Calculated properties

PET-MAD-S 1.6 (machine-learned potential) predicts that Sn9Si2C in P3m1 has a volume per atom of 29 Å^3/atom.
DFT (LDA) predicts that NaMnAsO4 in I-4 has a net magnetic moment μ of 0.7 μB/atom.
TM gives PbO2 (lead dioxide) in C2/m a calculated band gap of 0.0 eV. As measured, PbO2 (β, P42/mnm) has an optical gap of 1.7 eV.
hybrid DFT (HSE06) gives Li2MgBr4 in Cmmm (+0.8% uniaxial strain along [010]) a lattice constant a of 7.800 angstrom, a length of lattice vector b of 11.13 angstrom, a c of 3.854 angstrom, a density of 3.551 g/cm3, an average distance from each atom to its closest neighbor of 2.690 angstrom and a smallest first-neighbour distance of bromine of 2.669 angstrom. Experimentally, Li2MgBr4 (Cmmm) has a = 7.779, b = 11.043, c = 3.865 Å (318 K, neutron powder diffraction, on the paper's own axes).
MACE-MPA-0+D3(BJ) (machine-learned potential) gives Ba2Pd2SeS3 in P-1 a volume per atom of 25 Å^3/atom.
DFT (LDA) predicts that C16H12Se2 in P2_1 (remark: doubtful) has a reciprocal of the direction-averaged inverse hole effective mass of 3.568 m0.
vdW-DF2 gives Sr2ScNbO6 in I4/m a calculated band gap of 3.2 eV.
MACE-MPA-0 (machine-learned potential) predicts that Mg2ZrCu4Ge in P4/mmm has a lowest zone-centre optic mode frequency (negative when imaginary) of 62.36 cm^-1.
DFT (LDA) gives Sc2FeGa4Sn2 in I4/mmm (remark: doubtful) a near-Fermi-level density of states (DOS, window half-width ≈ 0.2 eV) of 0.264 states/eV per atom.
DFT-PBEsol predicts that YIn5AlN7 in R3m (+2% biaxial strain in the (0001) plane, other dimensions held) has a calculated band gap of 0.5 eV.
SevenNet-0 (machine-learned potential) predicts that Hg2Cd3Se5 in R3m has a volume per atom of 30 Å^3/atom.
PBEsol+U predicts that NiB2O4 (nickel metaborate) in C2/c (spins up-up-down-down) has a highest spin magnetic moment among all atomic sites of 1.759 Bohr magnetons and a ΔE with respect to the FM-start solution of -0.273 meV per Ni atom.
WC predicts that Cr3RuAl4 in P4/mmm has a near-Fermi-level density of states (DOS, window half-width ≈ 0.2 eV) of 0.533 states/eV per atom, a spin polarisation in the vicinity of the Fermi level of -35.18 % and a highest spin magnetic moment among all atomic sites of 2.672 Bohr magnetons.
HSE06+D3(BJ) predicts that ErSeI in Pmmn (remark: not the ground state; doubtful) has a calculated band gap of 2.9 eV.
DFT (r2SCAN) gives Mg8SeTe7 in Pmm2 a volume per atom of 33 Å^3/atom.
optB88-vdW predicts that Sc3Hf2TaRu6 in Cmmm has a calculated band gap of 0.0 eV.